We ran r2SCAN+DMFT at 600 K with J = 0.95 eV and a fixed double counting, paramagnetic on Er$_6$MnBi$_2$ (space group P-62m) (j: 0.95, double counting: fixed, bands: r2scan, kelvin: 600) (remark: 4f levels left out; 4f moments left out) and found that its paramagnet's gap by DMFT is 0.0 eV, its mass enhancement by DMFT is 1.20, its electronic heat capacity coefficient γ by DMFT, per formula unit is 12.0 mJ/(mol K²), its paramagnet's largest lasting local moment along one axis by DMFT is 1.30 μB and its largest instantaneous local moment along one axis by DMFT is 2.73 μB. We ran PBEsol+DMFT at 600 K with a fixed double counting, paramagnetic on ZrTiAl (space group P6$_3$/mmc) and found that its paramagnet's gap by DMFT is 0.0 eV, its mass enhancement by DMFT is 1.13, its electronic heat capacity coefficient γ by DMFT, per formula unit is 8.4 mJ/(mol K²), its largest instantaneous local moment along one axis by DMFT is 1.66 μB and its paramagnet's largest lasting local moment along one axis by DMFT is 0.20 μB. We ran r2SCAN+DMFT at 600 K with a fixed double counting, paramagnetic on NbAs (space group I41md) and found that its paramagnet's gap by DMFT is 0.0 eV, its largest instantaneous local moment along one axis by DMFT is 1.71 μB and its paramagnet's largest lasting local moment along one axis by DMFT is 0.00 μB. Experiment gives it a band gap of 0 eV (metallic, no gap). When Ti$_3$ZnC$_2$ MAX phase is calculated with PBEsol+DMFT at 600 K with a fixed double counting, paramagnetic, the paramagnet's gap by DMFT is 0.0 eV, the mass enhancement by DMFT is 1.11, the electronic heat capacity coefficient γ by DMFT, per formula unit is 6.1 mJ/(mol K²), the largest instantaneous local moment along one axis by DMFT is 1.55 μB and the paramagnet's largest lasting local moment along one axis by DMFT is 0.10 μB. We ran PBEsol+DMFT at 600 K with a fixed double counting, paramagnetic on Fe$_3$Al$_3$Ge$_2$ (space group P-1) and found that its paramagnet's gap by DMFT is 0.0 eV, its mass enhancement by DMFT is 1.97, its electronic heat capacity coefficient γ by DMFT, per formula unit is 36.4 mJ/(mol K²), its largest instantaneous local moment along one axis by DMFT is 1.85 μB and its paramagnet's largest lasting local moment along one axis by DMFT is 0.84 μB. When Ti$_4$Ta$_2$C$_5$ (space group C2/m) is calculated with PBEsol+DMFT at 600 K with a fixed double counting, paramagnetic, the paramagnet's gap by DMFT is 0.0 eV, the mass enhancement by DMFT is 1.08, the electronic heat capacity coefficient γ by DMFT, per formula unit is 9.1 mJ/(mol K²), the largest instantaneous local moment along one axis by DMFT is 1.52 μB and the paramagnet's largest lasting local moment along one axis by DMFT is 0.00 μB. When rhombohedral Mn$_5$Al$_8$ is calculated with PBEsol+DMFT at 600 K with a fixed double counting, paramagnetic, the paramagnet's gap by DMFT is 0.0 eV, the largest instantaneous local moment along one axis by DMFT is 2.87 μB and the paramagnet's largest lasting local moment along one axis by DMFT is 2.31 μB. We ran r2SCAN+DMFT at 600 K with a fixed double counting, paramagnetic on Fe$_3$GaSi$_2$ (space group P2$_1$2$_1$2$_1$) (double counting: fixed, bands: r2scan, kelvin: 600) and found that its paramagnet's gap by DMFT is 0.0 eV, its lasting local moment by DMFT is 0.44 μB and its largest instantaneous local moment along one axis by DMFT is 1.71 μB. We ran PBEsol+DMFT at 600 K with a fixed double counting, paramagnetic on TiNbAs (space group Pnma) and found that its paramagnet's gap by DMFT is 0.0 eV, its mass enhancement by DMFT is 1.16, its electronic heat capacity coefficient γ by DMFT, per formula unit is 5.1 mJ/(mol K²), its instantaneous local moment by DMFT is 1.71 μB and its lasting local moment by DMFT is 0.11 μB. When L10 FePt (space group P4/mmm) is calculated with PBEsol+DMFT at 600 K with a fixed double counting, paramagnetic, the paramagnet's gap by DMFT is 0.0 eV, the largest instantaneous local moment along one axis by DMFT is 2.87 μB and the paramagnet's largest lasting local moment along one axis by DMFT is 2.66 μB. When MnIr$_4$ (space group I4/m) (double counting: fixed, bands: r2scan, kelvin: 600) is calculated with r2SCAN+DMFT at 600 K with a fixed double counting, paramagnetic, the paramagnet's gap by DMFT is 0.0 eV, the paramagnet's largest lasting local moment along one axis by DMFT is 1.50 μB and the largest instantaneous local moment along one axis by DMFT is 2.50 μB. When La$_2$Mn$_3$Cu$_9$As$_7$ (space group P-6) (u: 5.0, double counting: fixed, bands: pbesol, kelvin: 600) is calculated with PBEsol+DMFT at 600 K with U = 5 eV and a fixed double counting, paramagnetic, the paramagnet's gap by DMFT is 0.0 eV, the paramagnet's largest lasting local moment along one axis by DMFT is 3.84 μB and the largest instantaneous local moment along one axis by DMFT is 3.94 μB. We ran PBEsol+DMFT at 600 K with a fixed double counting, paramagnetic on Mn$_2$Ir$_4$GaGe (space group R-3m) (double counting: fixed, bands: pbesol, kelvin: 600) and found that its paramagnet's gap by DMFT is 0.0 eV, its paramagnet's largest lasting local moment along one axis by DMFT is 3.80 μB and its largest instantaneous local moment along one axis by DMFT is 3.92 μB. We ran r2SCAN+DMFT at 600 K with a fixed double counting, paramagnetic on Ta$_6$Co$_{16}$Si$_7$ G phase and found that its paramagnet's gap by DMFT is 0.0 eV, its mass enhancement by DMFT is 1.32, its electronic heat capacity coefficient γ by DMFT, per formula unit is 72.9 mJ/(mol K²), its instantaneous local moment by DMFT is 1.369 μB and its lasting local moment by DMFT is 0.18 μB. When MnP-type FeP (space group Pnma) (double counting: fixed, kelvin: 600) is calculated with r2SCAN+DMFT at 600 K with a fixed double counting, paramagnetic, the paramagnet's gap by DMFT is 0.0 eV. When Ti$_2$Sn (space group P6$_3$/mmc) is calculated with PBEsol+DMFT at 600 K with a fixed double counting, paramagnetic, the paramagnet's gap by DMFT is 0.0 eV, the largest instantaneous local moment along one axis by DMFT is 1.70 μB and the paramagnet's largest lasting local moment along one axis by DMFT is 0.20 μB. We ran r2SCAN+DMFT at 600 K with a fixed double counting, paramagnetic on Co2Al9 (space group P21/c) and found that its paramagnet's gap by DMFT is 0.0 eV, its mass enhancement by DMFT is 1.07, its instantaneous local moment by DMFT is 1.251 μB and its lasting local moment by DMFT is 0.04 μB. We ran r2SCAN+DMFT at 600 K with a fixed double counting, paramagnetic on ZrCrAs$_2$ (space group P-3m1) and found that its paramagnet's gap by DMFT is 0.0 eV, its largest instantaneous local moment along one axis by DMFT is 3.40 μB and its paramagnet's largest lasting local moment along one axis by DMFT is 3.13 μB. When TiPdGe (space group Pnma) is calculated with r2SCAN+DMFT at 600 K with a fixed double counting, paramagnetic, the paramagnet's gap by DMFT is 0.0 eV, the instantaneous local moment by DMFT is 1.589 μB and the lasting local moment by DMFT is 0.09 μB. We ran PBEsol+DMFT at 600 K with a fixed double counting, paramagnetic on Y$_6$FeSb$_2$ (space group P-62m) and found that its paramagnet's gap by DMFT is 0.0 eV, its mass enhancement by DMFT is 1.16, its electronic heat capacity coefficient γ by DMFT, per formula unit is 32.7 mJ/(mol K²), its largest instantaneous local moment along one axis by DMFT is 2.01 μB and its paramagnet's largest lasting local moment along one axis by DMFT is 0.67 μB. When Ti3ZnN (space group Cmcm) is calculated with PBEsol+DMFT at 600 K with a fixed double counting, paramagnetic, the paramagnet's gap by DMFT is 0.0 eV, the mass enhancement by DMFT is 1.18, the electronic heat capacity coefficient γ by DMFT, per formula unit is 10.9 mJ/(mol K²), the largest instantaneous local moment along one axis by DMFT is 1.62 μB and the paramagnet's largest lasting local moment along one axis by DMFT is 0.10 μB. When Co$_3$Ni (space group Pm-3m) (double counting: fixed, bands: pbesol, kelvin: 600) is calculated with PBEsol+DMFT at 600 K with a fixed double counting, paramagnetic, the paramagnet's gap by DMFT is 0.0 eV, the mass enhancement by DMFT is 2.34, the electronic heat capacity coefficient γ by DMFT, per formula unit is 72.9 mJ/(mol K²), the paramagnet's largest lasting local moment along one axis by DMFT is 0.88 μB and the largest instantaneous local moment along one axis by DMFT is 1.64 μB. When Ti$_3$Ge (space group I-4) (u: 4.1, double counting: fixed, bands: r2scan, kelvin: 600) is calculated with r2SCAN+DMFT at 600 K with U = 4.1 eV and a fixed double counting, paramagnetic, the paramagnet's gap by DMFT is 0.0 eV, the mass enhancement by DMFT is 1.21, the electronic heat capacity coefficient γ by DMFT, per formula unit is 11.0 mJ/(mol K²), the paramagnet's largest lasting local moment along one axis by DMFT is 0.16 μB and the largest instantaneous local moment along one axis by DMFT is 1.63 μB. We ran r2SCAN+DMFT at 600 K with a fixed double counting, paramagnetic on FeB-type MnB (double counting: fixed, bands: r2scan, kelvin: 600) and found that its paramagnet's gap by DMFT is 0.0 eV. In the lab, MnB (Pnma) shows a band gap of 0 eV (a metal, no gap).